Q: What does vdW-DF give for ordered W0.75Mo0.25Se2 (Pmm2) (ε_biax = +1.5% in the (010) plane, all other strains zero)?
A: The harmonic average of the effective mass of holes over crystal directions is 0.770 m0.

Experiment gives NaNbS2 (P63/mmc) a volume of 17.81 Å³/atom (diffraction).
Q: What does r²SCAN give for NaNbS2 (P63/mmc)?
A: The mean atomic volume is 18 Å^3/atom.